Relaxed structures from a DFT study of C on O's site in LiNbO3 (R3c)

They can include metastable forms and reference structures, such as a clean host or a free molecule. Learned potentials proposed many of the starting structures, and made any amorphous part.

A periodic cell (CLi16Nb16O47), relaxed in r2SCAN with forces of up to 0.29 eV/Å left:
80
Lattice="-5.1376 -8.8986 0 -10.2753 0 0 -5.1376 -2.9662 -9.2559" pbc="T T T"
Li -12.851 -7.444 -9.194
Li -10.255 -2.983 -9.241
Nb -17.869 -10.403 -8.637
Nb -12.913 -10.375 -8.544
Nb -15.408 -5.925 -8.506
Nb -10.31 -5.907 -8.534
O -9.325 -10.651 -7.905
O -14.571 -10.56 -7.66
O -17.28 -8.844 -7.702
O -12.203 -8.808 -7.672
O -9.323 -7.324 -7.692
O -9.572 -4.402 -7.657
O -11.835 -2.886 -7.69
Li -10.296 -8.988 -7.599
O -14.471 -7.291 -7.62
O -11.963 -6.121 -7.626
O -6.853 -6.124 -7.612
O -14.715 -4.392 -7.641
O -6.734 -2.713 -7.549
Li -15.429 -8.907 -6.904
Li -12.851 -4.478 -6.889
Li -7.67 -4.367 -6.899
Nb -7.746 -7.41 -6.319
Nb -5.03 -2.836 -6.304
Nb -12.832 -7.446 -6.182
Nb -10.315 -2.994 -6.213
C -9.894 -9.89 -5.558
O -8.865 -8.958 -5.542
O -13.574 -3.263 -5.381
O -16.142 -10.365 -5.329
O -13.886 -8.816 -5.342
O -16.401 -7.658 -5.333
O -13.579 -5.931 -5.315
O -8.377 -5.912 -5.341
O -11.22 -4.394 -5.338
O -6.136 -4.141 -5.289
O -8.626 -3.141 -5.347
O -11.237 -7.557 -5.225
Li -10.255 -5.948 -4.575
Li -5.172 -5.895 -4.643
Li -12.821 -1.618 -4.522
Li -7.959 -1.505 -4.492
Nb -7.662 -4.435 -3.955
Nb -15.466 -8.897 -3.913
Nb -12.879 -4.447 -3.945
Nb -10.35 -8.875 -3.767
O -12.072 -9.121 -3.08
O -9.501 -7.295 -3.07
O -6.706 -5.808 -3.058
O -6.866 -9.096 -3.035
O -14.766 -7.374 -3.036
O -11.836 -5.81 -3.036
O -9.366 -4.593 -3.036
O -4.262 -4.62 -3.038
O -12.188 -2.909 -2.997
O -7.042 -2.88 -3.023
O -9.345 -1.387 -3.015
O -4.198 -1.337 -2.886
Li -12.876 -7.402 -2.334
Li -7.701 -7.406 -2.303
Li -10.321 -2.985 -2.314
Li -5.147 -2.977 -2.276
Nb -10.258 -5.879 -1.66
Nb -5.147 -5.926 -1.617
Nb -7.748 -1.534 -1.589
Nb -2.575 -1.506 -1.567
O -13.503 -8.84 -0.803
O -11.239 -7.323 -0.796
O -13.736 -6.101 -0.754
O -8.372 -8.841 -0.673
O -6.128 -7.267 -0.696
O -8.609 -6.093 -0.717
O -10.96 -4.377 -0.712
O -5.836 -4.402 -0.704
O -8.717 -2.873 -0.668
O -3.568 -2.862 -0.689
O -6.059 -1.677 -0.699
O -11.175 -1.642 -0.667
Li -12.85 -4.466 -0.059
Li -15.368 -8.866 -0.049

A periodic cell (CLi16Nb16O47, charge +1, atomic moments summing to 0.7 μB), relaxed in r2SCAN with forces of up to 0.26 eV/Å left:
80
Lattice="-5.1376 -8.8986 0 -10.2753 0 0 -5.1376 -2.9662 -9.2559" pbc="T T T"
Li -10.25 -11.797 -9.242
Li -7.689 -7.419 -9.19
Li -10.3 -2.962 -9.222
Nb -17.924 -10.368 -8.569
Nb -12.904 -10.431 -8.606
Nb -10.253 -5.896 -8.507
Nb -15.467 -5.827 -8.538
O -12.287 -8.776 -7.899
O -9.375 -10.548 -7.751
O -14.558 -10.549 -7.682
O -6.737 -2.857 -7.723
O -11.852 -2.845 -7.66
Li -10.341 -8.872 -7.626
O -17.323 -8.825 -7.628
O -14.51 -7.318 -7.616
O -9.269 -7.286 -7.623
O -6.802 -6.083 -7.631
O -9.561 -4.367 -7.64
O -14.754 -4.349 -7.609
O -11.87 -6.154 -7.531
Li -15.505 -8.942 -6.89
Li -12.844 -4.424 -6.892
Li -7.678 -4.427 -6.878
Nb -13.041 -7.476 -6.4
Nb -5.16 -2.789 -6.26
Nb -7.741 -7.432 -6.17
Nb -10.274 -2.944 -6.217
O -11.221 -8.517 -5.655
C -10.98 -9.827 -5.605
O -13.443 -5.952 -5.351
O -11.264 -4.315 -5.351
O -16.105 -10.302 -5.342
O -13.867 -8.817 -5.343
O -16.302 -7.57 -5.324
O -8.375 -5.83 -5.344
O -6.159 -4.166 -5.328
O -13.749 -3.116 -5.343
O -8.623 -3.094 -5.314
O -8.616 -8.746 -5.173
Li -5.135 -5.869 -4.653
Li -12.802 -1.501 -4.617
Li -10.17 -5.75 -4.488
Li -7.878 -1.485 -4.453
Nb -15.437 -8.872 -3.895
Nb -12.854 -4.41 -3.944
Nb -7.666 -4.411 -3.92
Nb -10.203 -8.971 -3.732
O -9.633 -7.251 -3.145
O -11.856 -5.788 -3.061
O -4.249 -4.63 -3.072
O -11.937 -9.075 -3.005
O -6.831 -9.079 -3.014
O -14.71 -7.35 -3.034
O -6.704 -5.779 -3.035
O -9.371 -4.573 -3.038
O -12.137 -2.906 -3.013
O -7.021 -2.864 -3.002
O -9.29 -1.338 -2.992
O -4.142 -1.502 -2.95
Li -12.832 -7.403 -2.326
Li -7.739 -7.355 -2.344
Li -10.256 -2.96 -2.327
Li -5.161 -3.037 -2.241
Nb -10.307 -5.878 -1.631
Nb -5.114 -5.937 -1.625
Nb -2.546 -1.511 -1.583
Nb -7.72 -1.493 -1.55
O -8.431 -8.846 -0.769
O -8.624 -6.157 -0.827
O -13.521 -8.829 -0.722
O -11.274 -7.28 -0.736
O -6.115 -7.273 -0.728
O -13.731 -6.086 -0.709
O -10.954 -4.352 -0.706
O -5.762 -4.383 -0.706
O -3.504 -2.844 -0.652
O -6.031 -1.669 -0.661
O -11.123 -1.628 -0.699
O -8.665 -2.861 -0.644
Li -7.676 -4.539 -0.167
